Computed values

zinc silicon nitride (#156), (11-20) surface plane, 6.2 Å film by GGA-PBE -> electron affinity χ 4.1 eV
diamond cubic Si (Fd-3m), (311) surface, 9.8 Å film, hydrogen-capped by HSE06@PBE -> electron affinity χ 3.4 eV
ordered Sn0.5Ge0.5Se (#26), two-dimensional (2D) nanosheet, 1 layer by rVV10 (remark: doubtful) -> electron affinity χ 3.8 eV
SnPbSTe (Cm), (010) surface, 6.6 Å film by WC -> electron affinity χ 4.1 eV
ordered In0.2Ga0.8As (#44), (100) surface plane, 8.3 Å film by GGA-PBE -> electron affinity χ 3.9 eV
Cd3ZnSe2Te2 (#8), (010) surface plane, 6.6 Å film by rSCAN -> electron affinity χ 3.9 eV
lead tin oxide (PbSn3O4) (#38), two-dimensional (2D) nanosheet, 2 layers by optB86b-vdW (remark: doubtful) -> electron affinity χ 4.0 eV
monoclinic KO3Cl, (010) surface plane, 5.6 Å film by BLYP -> electron affinity χ 1.2 eV
zinc monoselenide, (110) surface plane, 12.2 Å film by r²SCAN -> electron affinity χ 3.9 eV [expt.: electron affinity 4.12 eV ((110) face, photoemission ionisation energy minus band gap)]
dilead trioxide (#14), (010) surface plane, 11.5 Å film by WC -> electron affinity χ 4.2 eV
aluminium bromide (#12), two-dimensional (2D) nanosheet, 2 layers by PBE+D3(BJ) -> electron affinity χ 3.1 eV
Mo4Se4TeS3, two-dimensional (2D) nanosheet by GGA-PBEsol (remark: doubtful) -> electron affinity χ 5.2 eV
1T-hafnium(IV) selenide (#164), two-dimensional (2D) nanosheet, 2 layers by r2SCAN+D3(BJ) -> electron affinity χ 5.0 eV
YCN (#12), (010) surface plane, 7.4 Å film by GGA-PBEsol -> electron affinity χ 2.7 eV
ordered Hf0.5Ti0.5O2 (#4), (001) surface plane, 15.1 Å film by GGA-PBEsol -> electron affinity χ 1.9 eV
monoclinic AlGaO3, (100) surface plane, 5.9 Å film by GGA-PBEsol -> electron affinity χ 4.0 eV
Bi2Sb4Se3Te6 (#12), two-dimensional (2D) nanosheet, 2 layers by r²SCAN -> electron affinity χ 4.3 eV
GaAlAs2 (P3m1), (11-20) surface, 10.1 Å film by GGA-PBE -> electron affinity χ 3.9 eV
scandium(III) oxide (#160), (11-20) surface plane, 10.2 Å film by PW91 -> electron affinity χ 1.1 eV
monoclinic arsenic(III) selenide, two-dimensional (2D) nanosheet, 2 layers by r2SCAN+rVV10 -> electron affinity χ 3.8 eV
Cd2HgSeTe2 (#156), (11-20) surface plane, 9.0 Å film by r²SCAN -> electron affinity χ 4.0 eV
scheelite-type lutetium vanadate, (001) surface plane, 5.5 Å film by GGA-PBEsol -> electron affinity χ 4.5 eV
chalcopyrite CuInS2 (I-42d), (110) surface, 5.9 Å film by r²SCAN -> electron affinity χ 4.2 eV [expt.: CuInS2 (chalcopyrite, I-42d): electron affinity 4.04 eV]
SnSi2Ge3 (#119), (100) surface plane, 6.1 Å film, hydrogen-capped by GGA-PBEsol -> electron affinity χ 3.5 eV
ordered In0.5Ga0.5Se (#160), two-dimensional (2D) nanosheet, 1 layer by PBE+D3(BJ) (remark: doubtful) -> electron affinity χ 4.4 eV
indium sesquioxide (#12), (100) surface plane, 5.8 Å film by HSE06@PBE -> electron affinity χ 5.3 eV [expt.: In2O3 (Ia-3): electron affinity 4.5 eV]
Hf2Zr2Se3S5, two-dimensional (2D) nanosheet by GGA-PBE -> electron affinity χ 5.2 eV
ordered Ge0.5Si0.5O2 (#13), (001) surface plane, 7.0 Å film by HSE03 -> electron affinity χ 4.1 eV
tantalum niobium oxide (TaNbO5) (#11), (010) surface plane, 9.6 Å film by GGA-PBEsol -> electron affinity χ 4.1 eV
CuCrS2 (R3m), (11-20) surface, 6.9 Å film by r²SCAN -> electron affinity χ 4.9 eV
4H-stannic sulfide (#186), two-dimensional (2D) nanosheet, 2 layers by PBE+D3(BJ) -> electron affinity χ 5.3 eV [expt.: SnS2 (P-3m1): electron affinity 4.2 eV]
yttrium gallium aluminum nitride (Y2GaAlN4) (#8), (010) surface plane, 8.7 Å film by r²SCAN -> electron affinity χ 1.9 eV